First-principles data

formula; space group; case; theory; remark; result; observed
C2N2S2Se; Pnma; -; HISS; -; "theoretical smallest direct gap 4.011 eV; directional harmonic mean hole mass ⟨1/mh*⟩⁻¹ 2.035 m₀"; -
rhombohedral Co8Nb3Sc; R3m, no. 160; -; MACE-MPA-0 (machine-learned potential); -; enthalpy of formation -0.2 eV/atom; -
monoclinic BiCa2O6Zr; P21/c, no. 14; -; DFT-PBEsol; -; volume 14 A^3/atom; -
hexagonal PoZn; P63mc, no. 186; +1% biaxial strain in the (0001) plane; DFT (LDA); -; volume 31 A^3/atom; unstrained PoZn (F-43m): volume 31.39 Å³/atom (diffraction)
MnP-type TeZr; -; -; OFR2; -; volume 24 A^3/atom; volume 24.20 Å³/atom (293 K, diffraction)
tetragonal CdRb2Sb2Sr; P-4m2, no. 115; -; r2SCAN+D4+SOC; -; enthalpy of formation -0.7 eV/atom; -
tetragonal NiRe5; P4/mmm, no. 123; -; PET-OMat-S (machine-learned potential); -; compression modulus 306 GPa; -
trigonal ordered PtS0.2Se0.8Te; P3m1, no. 156; +0.5% biaxial strain in the (0001) plane; r2SCAN+D3(BJ); -; "N(E) within ~0.4 eV of EF 0.338 states/eV per atom; strain energy 0.612 meV per atom; mean in-plane stress (negative in compression) 0.895 GPa"; -
tetragonal CrPbRh2; I4/mmm, no. 139; -; rSCAN; -; "N(E) within ~0.4 eV of EF 0.511 states/eV per atom; maximum local spin moment 3.019 μB"; -
orthorhombic CrIr3Ru2; Amm2, no. 38; -; DFT (r2SCAN); -; "a 4.278 Å; lattice parameter b 2.705 Å; c 14.05 Å; calculated density 16.96 g cm⁻³; average distance from each atom to its closest neighbor 2.631 Å"; -
trigonal C3NbTa3W2; P3m1, no. 156; P3m1 order with 12% unlike pairs; hybrid DFT (HSE06); -; theoretical band gap 0.0 eV; -
hexagonal Ga2PdPtSc2; P-6m2, no. 187; -; DFT (LDA); doubtful: it includes the strain energy of another functional's geometry; enthalpy of formation -1.0 eV/atom; -
tetragonal Li4NpO5; I4/m, no. 87; -; DFT (r2SCAN); -; enthalpy of formation -2.6 eV/atom; -
MgHg2Zn3Se6; Pmm2; at 2 GPa; hybrid DFT (HSE06); -; volume 25 A^3/atom; -
CS2; P42/mnm; at 1.5 GPa; mBJ; -; electron effective mass 1.24 m₀; -
BaBi2; Cmcm; -; BLYP; -; volume 42 A^3/atom; -
orthorhombic Cd3Y; Cmcm, no. 63; at 2 GPa; HISS; -; N(E) within ~0.2 eV of EF 0.382 states/eV per atom; -
CsCuBr3; I4/mmm; +0.8% uniaxial strain along [001]; MACE-MPA-0 (machine-learned potential); -; "strain energy 0.123 meV per atom; applied uniaxial stress (σ > 0 for tension) 0.144 GPa"; -
monoclinic Ga3InN3Sb; Cm, no. 8; -; DFT (r2SCAN); -; enthalpy of formation -0.1 eV/atom; -
hexagonal CSbV2; P63/mmc, no. 194; -; DFT (r2SCAN); -; compression modulus 153 GPa; -
PbSnS3; Cmcm; -; DFT (r2SCAN); -; "calculated density 5.915 g cm⁻³; average distance from each atom to its closest neighbor 2.616 Å; a 3.767 Å; lattice parameter b 12.68 Å; c 9.924 Å; avg. NN distance at the Pb site (8 neighbors) 3.135 Å"; PbSnS3 (orthorhombic, Pnma): density 5.96 g/cm³
tetragonal Cu3Ti2; I4/mmm, no. 139; -; HISS; -; "N(E) within ~0.2 eV of EF 0.374 states/eV per atom; near-EF spin polarization -10.44 %"; -
monoclinic Lu2SSe2; C2/m, no. 12; C2/m order; hybrid DFT (HSE06); -; ΔE vs. Immm order -18.41 meV per atom; -
monoclinic C8H7Cl4N2O2; P21/m, no. 11; -; r2SCAN+rVV10; -; volume 11 A^3/atom; volume 11.99 Å³/atom (100 K, diffraction)
cubic AuO6ScSr2; Fm-3m, no. 225; at 3 GPa; DFT (LDA); doubtful; electron effective mass 0.52 m₀; -
rhombohedral AgIn2Zn; R-3m, no. 166; -; v2-sregTM; doubtful; average vF 9.387 10⁵ m/s; -
monoclinic ordered HgIn0.5Al0.5Cl2; Cm, no. 8; -; AM05; doubtful: it relaxed to a cell whose proportions differ from the given one's by over 8%; electron effective mass 0.50 m₀; -
Ga4BPAs4; Imm2; +2% biaxial strain in the (100) plane, other dimensions held; GW (G0W0@r2SCAN); -; theoretical smallest direct gap 0.897 eV; -
orthorhombic FePt5; Cmmm, no. 65; -; RPA@PBEsol; doubtful: it includes the strain energy of another functional's geometry; enthalpy of formation -0.2 eV/atom; -
hexagonal SeZr; P63/mmc, no. 194; -; DFT (LDA); -; enthalpy of formation -1.5 eV/atom; -
cubic Cl6MnRb2; Fm-3m, no. 225; spins up-up-down-down; HSE06+SOC; -; "maximum local spin moment 3.259 μB; maximum on-site orbital magnetic moment (absolute value) 0.003 μB"; -
tetragonal BiS3Sc4; I4/mmm, no. 139; -2% uniaxial strain along [110]; DFT (LDA); -; N(E) within ~0.2 eV of EF 0.488 states/eV per atom; -